Simulation summary

Formula & Space group & System & lab value & Method & Volume per atom [A^3/atom] \\
\hline
HfTa3Si4 & Pm & - & - & PET-OMAD-S (machine-learned potential) & 15.4 \\
TiVAl2 & P4/mmm & - & - & PET-MAD-S 1.6 (machine-learned potential) & 15.2 \\
TiHfO$_{4}$ & P2$_{1}$ & +2% [001] uniaxial strain & - & r2SCAN meta-GGA & 10.7 \\
Cu$_{2}$Cs$_{2}$Br$_{3}$Cl$_{3}$ & Fmm2 & - & - & PBE+D3(BJ) & 28.4 \\
Cu & - & - & volume 11.83 Å³/atom (diffraction) & TPSS & 11.4 \\
TaGe2 & P6222 & - & volume 15.79 Å³/atom (diffraction) & PET-OMat-S (machine-learned potential) & 16.5 \\
AlPN$_{2}$ & P-6m2 & - & - & vdW-DF-cx & 12.5 \\
FePtNi6 & P4/mmm & +4.5% biaxial strain in the (001) plane & - & EAM (force field) & 11.3 \\
MoCs$_{2}$Cl$_{6}$ & Fm-3m & - & volume 29.58 Å³/atom (293 K, diffraction) & DFT (PBEsol) & 29.3 \\
LiBr & Pm-3m & - & LiBr (Fm-3m): volume 20.81 Å³/atom (diffraction) & r2SCAN meta-GGA & 21.8 \\
NiMgTe$_{2}$ & P-4m2 & - & - & DFT (PBEsol) & 27.4 \\
gamma-MoC & P-6m2 & at 3 GPa & - & DFT-LDA & 9.9 \\
CdZnS2 & P3m1 & - & - & DFT (PBEsol) & 21.8 \\
InGaN2 & P4/mmm & - & - & TPSS & 11.5 \\
Ta$_{6}$AsP$_{5}$ & P-62m & +3% [0001] uniaxial strain & - & DFT (PBEsol) & 15.8 \\
CuCo & Cm & - & - & DFT (PBEsol) & 10.9 \\